DFT results

tetragonal Cu1 F3 Fr1 in I4/mcm by PET-MAD-S 1.6 (machine-learned potential) => shear modulus (VRH average) 22.60 GPa, Young's modulus E in the Hill approximation 57.49 GPa, second-order elastic constant C11 63.55 GPa, second-order elastic constant C12 14.89 GPa, second-order elastic constant C13 31.28 GPa, second-order elastic constant C33 127.1 GPa
hexagonal Ni3N(11-20) surface, 11.4-Å-thick slab by hybrid DFT (HSE06) => calculated bandgap energy 0.00 eV
monoclinic Cu1 Mg3 Sr1(001) surface in P2_1/m, 13.7-Å-thick slab by hybrid DFT (HSE06) (remark: doubtful: it includes the strain energy of another functional's geometry) => surface energy per unit area 0.70 J m-2
cubic Nb1 Ru1 Ta1 W1(110) surface in F-43m, 6.7-Å-thick slab by WC (remark: doubtful: it includes the strain energy of another functional's geometry) => surface energy per unit area 3.18 J m-2
tetragonal In1 Mg2 Rh3(110) surface in P4/mmm, 6.6-Å-thick slab by rev-vdW-DF2 => vacuum work function 4.52 eV
rhombohedral Cd1 Se3 Te1 Zn3 in R3m by hybrid DFT (HSE06) => V/N 26.0 Å³ per atom
orthorhombic Al4 Co1 Ni3 in Pmmm by DFT-PBEsol => density of states within about 0.4 eV of the Fermi energy 0.505 states/eV per atom
cubic Cu3 Li1 Mn1 S4 in P-43m, Cu_Mn^{0}, 36-atom supercell by DFT-PBEsol => net spin magnetization integrated over the cell 6.121 μB, highest spin magnetic moment among all atomic sites 2.381 μB
hexagonal Au1 Sc1 Sn1(10-10) surface in P6_3mc, 15.7-Å-thick slab by HSEsol => calculated bandgap energy 0.00 eV
gamma-Nb4N3 in I4/mmm by GAM => density of states within about 0.4 eV of the Fermi energy 0.422 states/eV per atom
rhombohedral Hg1 In1 P1 Se1(11-20) surface in R3m, 8.4-Å-thick slab by PET-OMat-S (machine-learned potential) => surface energy per unit area 0.31 J m-2
kotulskite (PdTe) in P63/mmc, (10-10) surface, 3.6 Å film by hybrid DFT (HSE06) => density of states within about 0.2 eV of the Fermi energy 0.386 states/eV per atom
tetragonal Ba1 Ir2 Sr1 Ta2 in P4mm by r2SCAN-L (remark: doubtful: it includes the strain energy of another functional's geometry) => mixing energy relative to SrTaIr and BaTaIr in the P4/nmm structure 7.340 meV/atom
Sc8P4SeS3 in Fmm2 by r2SCAN+rVV10 (remark: doubtful: it includes the strain energy of another functional's geometry) => mixing energy relative to Sc2PSe and Sc2PS in the Pmmn structure 3.311 meV/atom
orthorhombic Al3 Au1 Hf1 Ni1 Pt1 Zr2 in Imm2 by DFT (r2SCAN) => ΔEf -0.84 eV/atom
trigonal Co1 Fe2(10-10) surface in P-3m1, 10.3-Å-thick slab by PBEsol+DMFT => largest local d moment surviving at long times in the paramagnet 2.696 μB, largest instantaneous d-shell magnetic moment 2.858 μB
tetragonal F8 Fe2 Mn1 in I-42m by WC (remark: not the ground state) => highest spin magnetic moment among all atomic sites 4.703 μB
rhombohedral S2 Tl1 Yb1 in R-3m, H_i^{0}, 28-atom supercell by DFT (r2SCAN) => displacement d_max of the most displaced host atom 0.386 Å
orthorhombic Ba3 O5 Ru1 in Immm by DFT-PBEsol => V/N 16.0 Å³ per atom
cubic Ge7 Ru3 in Im-3m, V_Ge^{0} (4-fold site), 40-atom cell, Ge-rich growth conditions by BEEF-vdW (remark: doubtful: it includes the strain energy of another functional's geometry) => E_form 1.83 eV
orthorhombic La2 P4 Pt1 Rh3 in C222, Fe_Rh (4-fold site), on 1 of 9 sublattice sites by hybrid DFT (HSE06) => density of states within about 0.4 eV of the Fermi energy 0.277 states/eV per atom, spin polarisation near the Fermi level 6.03 %, net spin magnetization integrated over the cell 4.259 μB, highest spin magnetic moment among all atomic sites 2.970 μB
orthorhombic N2 Ru1 in Pnnm, Li_Ru, on 1 of 8 sublattice sites by DFT (r2SCAN) => density of states within about 0.4 eV of the Fermi energy 0.400 states/eV per atom
NaCl-type GaTe(110) surface, 6.1-Å-thick slab by hybrid DFT (HSE06) => density of states within about 0.2 eV of the Fermi energy 0.384 states/eV per atom
CaMoO4 in P4/nbm by hybrid DFT (HSE06) => V/N 13.0 Å³ per atom; vs measured: CaMoO4 (I41/a): volume = 12.99 Å³/atom (298 K, diffraction)
orthorhombic Cu1 O3 Si1 in Pmma, Fe_Si, on 1 of 6 sublattice sites by hybrid DFT (HSE06) (remark: not the ground state; doubtful: the run may have ended in a false, metastable or unconverged electronic or spin state) => calculated largest energy gap near the Fermi level 2.171 eV, net spin magnetization integrated over the cell 2 μB, highest spin magnetic moment among all atomic sites 3.956 μB; vs measured: undoped Cu1 O3 Si1 (dehydrated dioptase, R-3): band gap = 3.52 eV (powder, 300 K, UV-VIS reflectance)
Ni5As2 in C2/c, neutral Ni vacancy (13-fold site), 28-atom cell by DFT (r2SCAN) => average outward movement of the atoms coordinating the defect site -0.031 Å, displacement d_max of the most displaced host atom 0.170 Å
rhombohedral Se2 Zr1 in R-3m by r2SCAN+D3(BJ)-ATM => ΔEf -1.57 eV/atom
tetragonal Ba1 Mn2 O5 Sr1 in P4/mmm, V_O^{0} (site 1 of 2), 36-atom supercell by DFT (r2SCAN) (remark: not the ground state) => density of states within about 0.4 eV of the Fermi energy 0.169 states/eV per atom, spin polarisation near the Fermi level 79.48 %, net spin magnetization integrated over the cell 32 μB, highest spin magnetic moment among all atomic sites 3.562 μB
hexagonal Nb2 S1 Se3 in P-6m2, V_Se^{0} (site 3 of 3), 36-atom supercell by HSE06+D3(BJ) => density of states within about 0.4 eV of the Fermi energy 0.572 states/eV per atom
trigonal silver fulminate (AgNCO) in R-3, Gd substituting for Ag, 8.33% Gd by hybrid DFT (HSE06) => calculated largest energy gap near the Fermi level 2.167 eV, calculated gap between the highest occupied and lowest unoccupied levels 1.532 eV, net spin magnetization integrated over the cell 7 μB, highest spin magnetic moment among all atomic sites 6.884 μB
monoclinic Br6 K2 V1(110) surface in C2/m, 11.7-Å-thick slab by WC => density of states within about 0.2 eV of the Fermi energy 0.759 states/eV per atom, spin polarisation near the Fermi level 100 %, highest spin magnetic moment among all atomic sites 1.037 μB
Ga2Al3PAs4 in R3m, (11-20) surface, 8.0 Å film by SCAN+rVV10 => calculated min. direct gap 1.744 eV